Sb on the Te site (site 2 of 4) in WMo$_{3}$Se$_{4}$Te$_{4}$ (space group P3m1) (1 in 12) was studied in rVV10, where its lattice parameter a equals 3.473 angstrom, its lattice constant c equals 27.29 angstrom, its doped-site bond distance d$_{avg}$, averaged over the 3 nearest neighbours equals 2.812 angstrom and its ΔV$_{atom}$/V$_{atom}$ equals -0.437 %.
Ba$_{2}$ZrTiO$_{6}$ (space group P4/mmm) was studied in DFT (PBE), where its lattice parameter a equals 5.830 angstrom, its lattice constant c equals 4.160 angstrom, its calculated density equals 5.986 g/cm^3, its mean nearest-neighbour (NN) spacing equals 2.206 angstrom and its average distance between Ba and its 12 nearest neighbours equals 2.924 angstrom.
Within r2SCAN meta-GGA, Zn on the Ga site (site 2 of 4) in Ga$_{4}$N$_{3}$P (space group P3m1) (1 in 16) is found to have a lattice parameter a of 3.317 angstrom, a lattice constant c of 11.17 angstrom, a doped-site bond distance d$_{avg}$, averaged over the 3 nearest neighbours of 2.048 angstrom and a ΔV$_{atom}$/V$_{atom}$ of -0.442 %.
Within DFT (PBEsol), MoN (space group Amm2) (under -3% of biaxial strain in the (10-10) plane) is found to have a lattice parameter a of 2.741 angstrom, a b lattice parameter of 2.759 angstrom and a lattice constant c of 5.035 angstrom.
Within DFT (PBEsol), TiNbCo$_{4}$ (space group F-43m) is found to have a lattice parameter a of 6.590 angstrom.
Y on the Sc site in NaScSe$_{2}$O$_{6}$ (space group Pnma) (1 in 4) was studied in r2SCAN meta-GGA, where its lattice parameter a equals 12.85 angstrom, its b lattice parameter equals 5.538 angstrom, its lattice constant c equals 8.270 angstrom, its doped-site bond distance d$_{avg}$, averaged over the 6 nearest neighbours equals 2.242 angstrom and its ΔV$_{atom}$/V$_{atom}$ equals 2.680 %.
Within DFT (PBE), Cs$_{2}$Li$_{2}$SiO$_{4}$ (space group P-1) is found to have a lattice parameter a of 5.598 angstrom, a b lattice parameter of 5.802 angstrom, a lattice constant c of 9.518 angstrom, a calculated density of 4.120 g/cm^3, a mean nearest-neighbour (NN) spacing of 2.020 angstrom and an average distance between Li and its 4 nearest neighbours of 2.016 angstrom. When it is measured, a = 5.581 Å (powder, Guinier-Simon X-ray diffraction, on the paper's own axes).
CaPd$_{2}$As$_{2}$ (space group I4/mmm) was studied in r2SCAN meta-GGA, where its lattice parameter a equals 4.305 angstrom, its lattice constant c equals 10.23 angstrom, its calculated density equals 7.057 g/cm^3, its mean nearest-neighbour (NN) spacing equals 2.649 angstrom and its minimum atomic pair distance r$_{min}$ equals 2.452 angstrom. In experiments on it, a = 4.282, c = 10.088 Å (ThCr2Si2-type, collapsed tetragonal, powder XRD).